Computed values

Calculations on AlVO4 (space group P2/c) with HSE06 hybrid DFT yield an average volume per atom of 9 Å³/atom. With r2SCAN+D4, we obtain for CaO (space group P63/mmc) (under biaxial strain of +1.5% in the (0001) plane) an average volume per atom of 14 Å³/atom. Experiment gives unstrained CaO (Fm-3m) a volume of 13.92 Å³/atom (300 K, diffraction). With DFT (PBEsol), we obtain for Ca2AlVO6 (space group Fm-3m) an average volume per atom of 10 Å³/atom. Calculations on AgCuAl2Se4 (space group I-42m) with vdW-DF-cx yield an average volume per atom of 23 Å³/atom.